Simulation summary

| compound | space group | system | method | remark | result | expt. |
|---|---|---|---|---|---|---|
| RhCu₅Al₆ | Cmmm | (010) surface, slab thickness = 6.3 Å | optB88-vdW | - | work function 4.72 eV | - |
| AgHg2GaSe4 | Ama2 | - | PET-OMat-S (machine-learned potential) | - | bulk modulus 45 GPa | - |
| NiSe₂V₂O₁₀ | P-1 | Ni_Se× defect, supercell size: 30 atoms, reference: pure elements | GGA-PBEsol | - | defect formation energy 1.93 eV | - |
| HgZn₅Se₃Te₃ | P3m1 | P_Se defect (site 2 of 3), 1 out of 12 | DFT-LDA | - | substitution energy 1.60 eV | - |
| Cs₂TeI₄ | I4/mmm | (101) surface, slab thickness = 6.4 Å | TASK | - | ionization potential 5.17 eV | - |
| LaCuO₃ | Pbcm | (110) surface, slab thickness = 7.6 Å | HISS | - | calculated smallest direct gap 2.773 eV | - |
| Ni₆Ga₂N | Fm-3m | - | MACE-MPA-0 (machine-learned potential) | - | bulk modulus 166 GPa | - |
| MgHfAs₂ | R3m | - | r2SCAN-L | doubtful: it includes the strain energy of another functional's geometry | energy of formation -0.79 eV per atom | - |
| B11 TiAu | P4/nmm | Ca substituting for Ti, 1 in 16 | r2SCAN+SOC | - | substitution energy 1.68 eV | - |
| SrMnSi | P4/nmm | (100) surface, 7.9 Å film | DFT-LDA | doubtful: it includes the strain energy of another functional's geometry | surface energy 1.11 J/m² | - |
| barium cobaltate | Cmcm | (100) surface, slab thickness = 8.5 Å | r2SCAN+rVV10 | - | surface energy 0.83 J/m² | - |
| CuSiO3 | Pmma | - | rVV10 | not the ground state | largest spin moment on one atom 0.665 μB | - |
| molybdenum digermanide | P6₂22 | - | GGA-PBEsol | - | volume 14.8 Å³ per atom | MoGe2 (Pnma): volume 15.65 Å³/atom (diffraction) |
| MoWO₆ | P1 | - | N12 | doubtful | hole mass (harmonic mean over directions) 1.842 m_e; shear modulus (Hill average) 40.39 GPa; Young's modulus (Hill average) 110.2 GPa; highest zone-centre vibration of the computed cell 1045 cm⁻¹; energy of mixing from MoO3 and WO3 in the Cc structure 7.892 meV/atom; Poisson's ratio (Hill average) 0.365 | - |
| PbI2 | P3m1 | sheet, 4 layers | r2SCAN+rVV10 | - | mean distance to the nearest neighbour 3.236 Å; height between the outermost atoms 24.89 Å; mean spacing of the layers 7.044 Å | - |
| Sr₃Cu₂Sn₄ | C2/m | (001) surface, slab thickness = 9.1 Å | r²SCAN | - | mean distance to the nearest neighbour 2.947 Å; distance between the film's outermost nuclei 6.585 Å; shortest distance between two atoms 2.665 Å | - |
| Ga₄GeSb₂Te | I-42m | (100) surface, slab thickness = 12.1 Å | HISS | - | calculated smallest direct gap 0.970 eV | - |
| VRu₂Si | P4₂/mmc | - | HLE17 | - | density of states within about 0.4 eV of the Fermi level 0.573 states/eV per atom; spin polarisation near the Fermi level 69.41 %; largest spin moment on one atom 1.742 μB | - |
| InGa₃Al₂N₃AsP₂ | P1 | - | r²SCAN | - | volume 16.4 Å³ per atom | - |
| La₃Rh₂ | R-3 | V_La× defect (14-fold site), 30-atom host supercell | WC | - | density of states within about 0.4 eV of the Fermi level 0.745 states/eV per atom | - |
| Cu₂Ge | P4/nmm | (001) surface, slab thickness = 11.9 Å | r2SCAN+SOC | doubtful | density of states within about 0.2 eV of the Fermi level 0.390 states/eV per atom | - |
| CdGa5Al5O16 | Cm | - | MACE-MPA-0 (machine-learned potential) | - | energy of formation -2.45 eV per atom | - |
| Co₂Pt | I4/mmm | (110) surface, slab thickness = 3.7 Å | BEEF-vdW | - | work function 5.21 eV | - |
| MgPd₂As | Pnma | (001) surface, slab thickness = 11.2 Å | HSE | - | density of states within about 0.2 eV of the Fermi level 0.367 states/eV per atom | - |
| Zn₇S₄Se₃ | R3 | I_Se defect, 1 out of 6 | SevenNet-l3i5+D3(BJ) (machine-learned potential) | - | substitution energy 0.29 eV | - |
| pentaniobium trisilicide | Fmmm | Zn_Nb defect (site 3 of 3), 1 out of 20 | r²SCAN | doubtful | substitution energy 2.19 eV | - |
| wolframite-type magnesium tungsten oxide | - | (001) surface, slab thickness = 7.4 Å | LAK | - | electron affinity 3.97 eV | - |
| HfRh₂Ga | P4/mmm | - | BEEF-vdW | - | density of states within about 0.4 eV of the Fermi level 0.506 states/eV per atom | - |
| Ca₂AgCu₄Ga₃ | C222 | Cd_Ga defect (5-fold site), 1 out of 9 | r²SCAN | - | lattice constant a 5.938 Å; lattice constant b 5.844 Å; lattice constant c 10.42 Å; mean distance from the doped site to its 5 nearest neighbours 2.653 Å; change in volume per atom 1.579 % | - |
| Ni₂GaP | - | slab cut parallel to the (010) plane, ~8 Å thick, indexed on the ordered crystal's axes, outermost P replaced by Sb | DFT-LDA | - | work function 4.80 eV | - |
| VMoSiGe3 | Cm | - | PET-OMat-S (machine-learned potential) | - | transverse speed of sound in a polycrystal 3.973 km/s; elastic Debye temperature 533.2 K | - |
| V₃Ru₂Fe₂ | R-3m | (0001) surface, slab thickness = 11.8 Å | PBEsol+DMFT | - | largest lasting moment of a d shell in the paramagnet 1.796 μB; largest instantaneous moment of a d shell 2.375 μB | - |